Simulation summary

Crystal & Space group & System & Method & Remark & Mean atomic volume [Å3/atom] & measured \\
\hline
LiFeHf$_{2}$O$_{6}$ & Amm2 & - & DFT (PBEsol) & not the ground state & 13 & - \\
Au$_{2}$O$_{3}$ (digold trioxide) & Fdd2 & - & PET-OMAD-S (machine-learned potential) & - & 13 & volume = 12.95 Å³/atom (diffraction) \\
Cs$_{2}$PbZnBr$_{6}$ & Pmm2 & under 3 GPa pressure & BLYP+D3 & - & 35 & - \\
NdNi6Sn6 & Cmcm & - & DFT (PBE) & - & 17 & - \\
TaNbS5 & I4mm & - & DFT (PBE) & - & 34 & - \\
HfTi$_{2}$N$_{3}$ & P2$_{1}$/m & - & PBE+SOC & - & 10 & - \\
Cu2In2Bi & P3m1 & - & DFT (PBE) & - & 22 & - \\
ordered Ga$_{0.5}$Al$_{0.5}$P & P3m1 & -0.5% axial strain in the [0001] direction & DFT (PBE) & - & 21 & - \\
Sr$_{2}$CuBiO$_{6}$ & Fm$\bar{3}$m & - & SevenNet-0 (machine-learned potential) & - & 14 & - \\
ordered ZrS$_{0.5}$Se$_{1.5}$ & P$\bar{3}$m1 & - & PBE+D3(BJ) & - & 24 & - \\
ordered LiZnP$_{0.5}$As$_{0.5}$ & R3m & +3.6% equibiaxial strain in (0001) & CHGNet 0.3.0 (machine-learned potential) & - & 17 & - \\
HfZrSe4 & P-4m2 & - & DFT (PBE) & - & 24 & - \\
cinnabar-type mercuric telluride & - & - & DFT (PBE) & - & 34 & HgTe (F-43m): volume = 33.50 Å³/atom (diffraction) \\
ordered Ga$_{1.5}$Al$_{0.5}$O$_{3}$ & Cm & -3% equibiaxial strain in (001) & PET-OMat-S (machine-learned potential) & - & 10 & - \\
ordered YSc$_{0.5}$Al$_{0.5}$N$_{2}$ & Cm & - & DFT (PBEsol) & - & 12 & - \\
beta-Ge3N4 & P63/m & +1.6% uniaxial strain along [0001] & r2SCAN meta-GGA & - & 12 & - \\
Ir2Ni2GeSi3 & Pm & - & MS2 & - & 14 & - \\
SnSSe & P6$_{3}$mc & - & MACE-MPA-0+D3(BJ) (machine-learned potential) & - & 24 & - \\
PbSi$_{2}$Ge$_{3}$ & I$\bar{4}$m2 & - & DFT (PBEsol) & - & 24 & - \\
TaAsI & P-6m2 & - & DFT-LDA & - & 22 & - \\
ordered InSb$_{0.5}$As$_{0.5}$ & P$\bar{4}$m2 & +3% axial strain in the [001] direction & MACE-MPA-0 (machine-learned potential) & - & 33 & - \\
ordered Sn$_{0.5}$Ge$_{0.5}$C$_{4}$ & R3m & - & GFN1-xTB (tight binding) & - & 8 & - \\
4H-Cu & P63/mmc & +0.5% uniaxial strain along [11-20] & GFN1-xTB (tight binding) & - & 14 & unstrained Cu (Fm-3m): volume = 11.81 Å³/atom (diffraction) \\
ordered CdS$_{0.5}$Se$_{0.5}$ & Pmn2$_{1}$ & - & revPBE & - & 29 & - \\